Calculated properties

## Ga3PAs2 (No. 44), [010], [100] shear strain component = +3.38%
DFT-PBEsol results
mean distance to the nearest neighbour: 2.388 Å
shortest distance from As to its first shell of neighbours: 2.439 Å
longest distance from As to its first shell of neighbours: 2.450 Å

## FeNiB2 (No. 74), +1.5% isotropic strain within the (001) plane
DFT-PBEsol results
density of states within about 0.2 eV of the Fermi level: 0.439 states/eV per atom
spin polarisation near the Fermi level: -43.46 %
largest spin moment on one atom: 0.834 μB
energy relative to the unstrained cell: 5.379 meV/atom
mean in-plane stress, positive in tension: 7.304 GPa

## ScZnTlC2 (No. 115)
DFT-PBE results
volume: 17.4 Å³ per atom

## Mg2Y (No. 194)
TPSS results
remark: doubtful: it includes the strain energy of another functional's geometry
formation energy: 0.05 eV per atom

## SiO2 (I-4), -0.75% biaxial strain in the (110) plane
Tersoff (force field) results
volume: 16.6 Å³ per atom
experiment: unstrained SiO2 (P3121): volume 12.58 Å³/atom (diffraction)

## Li3Fe2Si2O8 (No. 7)
DFT-r2SCAN results
net magnetic moment: 0.04 μB per atom

## Ti5Ge3 (P63/mcm), -1% biaxial strain in the (11-20) plane
DFT-PBEsol results
volume: 15.5 Å³ per atom
experiment: unstrained Ti5Ge3 (P63/mcm): volume 16.06 Å³/atom (diffraction)

## Cr3ZrCN3 (No. 156)
DFT-PBEsol results
density: 6.950 g/cm³
mean distance to the nearest neighbour: 2.041 Å
lattice constant a: 2.789 Å
lattice constant c: 10.68 Å
mean distance from the Zr site to its 6 nearest neighbours: 2.303 Å

## lead nickel tungstate (No. 225), under uniaxial strain of +1% in the [001] direction
DFT-r2SCAN results
density: 9.931 g/cm³
mean distance to the nearest neighbour: 2.113 Å
shortest distance from Pb to its first shell of neighbours: 2.801 Å
longest distance from Pb to its first shell of neighbours: 2.820 Å
mean transverse strain: -0.326 %

## tungsten disulfide, sheet, biaxial strain ε∥ = -1%
DFT-PBE results
calculated band gap: 1.94 eV

## Ta2Nb3TiC6 (No. 6), under uniaxial strain of -2.4% in the [010] direction
DFT-r2SCAN results
longest distance from Ta to its first shell of neighbours: 2.245 Å
mean transverse strain: 0.547 %

## AlB2-type VB2 (P6/mmm)
DFT-PBE results
calculated band gap: 0.00 eV
experiment: band gap 0 eV (a metal, no gap)

## Hf2Ti3B2C3 (Cm), -1% biaxial strain in the (010) plane
DFT-PBE results
lattice constant a: 10.02 Å
lattice constant b: 4.581 Å
lattice constant c: 7.109 Å
density: 7.999 g/cm³
mean distance to the nearest neighbour: 2.188 Å
shortest distance from C to its first shell of neighbours: 2.114 Å

## cubic chromium nitride
PET-OMat-S (machine-learned potential) results
remark: not the ground state
longitudinal speed of sound in a polycrystal: 7.767 km/s
transverse speed of sound in a polycrystal: 4.651 km/s
elastic Debye temperature: 742.2 K

## defect chalcopyrite zinc thiogallate, +1% [100] uniaxial strain, lateral dimensions fixed
DFT-r2SCAN results
calculated band gap: 2.88 eV

## ZrMoO5 (No. 6), +2% isotropic strain within the (010) plane
DFT (LDA) results
volume: 13.6 Å³ per atom

## lithium hydroxide (No. 129), under uniaxial strain of -2.4% in the [110] direction
PBE+D3(BJ) results
energy relative to the unstrained cell: 1.456 meV/atom
uniaxial stress, positive in tension: -1.944 GPa

## Li2Ga2Se3Te (No. 156), fixed In2Ga2Se3Te cell
PBE+D3(BJ) results
mean distance to the nearest neighbour: 2.529 Å
mean distance from the Li site to its 4 nearest neighbours: 2.567 Å

## LiTaF3 (No. 194)
DFT-PBE results
lowest optical phonon at the zone centre (negative if imaginary): -107.5 cm⁻¹

## yttrium tantalate (No. 4), +1.6% isotropic strain within the (001) plane
DFT-PBE results
remark: doubtful
hole mass (harmonic mean over directions): 1.971 m_e

## GaAlO3 (No. 160), +2% isotropic strain within the (0001) plane
TPSS results
volume: 10.1 Å³ per atom

## Li2BiSbS4 (No. 51)
DFT-PBE results
volume: 21.1 Å³ per atom

## lithium oxide (No. 224)
DFT-r2SCAN results
calculated smallest direct gap: 3.658 eV

## ordered ReS1.5Te0.5 (No. 44)
r2SCAN+rVV10 results
density of states within about 0.4 eV of the Fermi level: 0.476 states/eV per atom